First-principles data

- rhombohedral MgHf₂C in R3m: SevenNet-0 (machine-learned potential) volume per atom 18.6 Å^3/atom
- trigonal ordered Al₀.₂₅Ga₀.₇₅P in P3m1: mBEEF volume per atom 20.4 Å^3/atom
- orthorhombic Ba₂ZnS₃ in Pnma, -0.8% biaxial strain parallel to (001): DFT (r2SCAN) volume per atom 26.6 Å^3/atom; vs observed: unstrained Ba2ZnS3 (Pnma): volume = 26.74 Å³/atom (diffraction)
- In4B2P3As3 in P3m1: DFT (r2SCAN) volume per atom 22.3 Å^3/atom
- rhombohedral Na₂ScInCl₆ in R3, ordered, space group R3, 50% unlike pairs: DFT (PBEsol) volume per atom 25.5 Å^3/atom
- monoclinic Cu₂HgGeS₂Te₂ in C2: DFT (PBEsol) volume per atom 23.5 Å^3/atom
- tetragonal PbZnTe₂ in I4̄2d: DFT (r2SCAN) volume per atom 36.6 Å^3/atom
- monoclinic Fe₃PtNi₄ in C2/m: DFT (PBEsol) volume per atom 11.4 Å^3/atom
- triclinic C₁₄H₁₂N₂Se₄ in P1̄, P = 2 GPa: r2SCAN+D4 volume per atom 10.6 Å^3/atom
- CS2 in Cmce, -1.6% biaxial strain in the (001) plane: r2SCAN+D3(BJ) volume per atom 25.4 Å^3/atom
- monoclinic Zr₆Sn₃N₂ in C2/m: MACE-MPA-0 (machine-learned potential) volume per atom 19.1 Å^3/atom
- tetragonal MnNi₂Al₃ in P4/mmm: MACE-MPA-0 (machine-learned potential) volume per atom 12.4 Å^3/atom
- CoNiV2Sb4 in P312: DFT (PBEsol) (remark: doubtful: it relaxed to a cell whose proportions differ from the given one's by over 8%) volume per atom 17.8 Å^3/atom
- triclinic C₁₄H₁₀N₄O₄ in P1̄: r2SCAN+rVV10 volume per atom 10.0 Å^3/atom; vs observed: volume = 10.53 Å³/atom (298 K, diffraction)
- rhombohedral ZnCrF₆ in R3̄: hybrid DFT (HSE06) volume per atom 12.9 Å^3/atom
- orthorhombic Ti₃B₂O in Immm: SevenNet-0 (machine-learned potential) volume per atom 10.9 Å^3/atom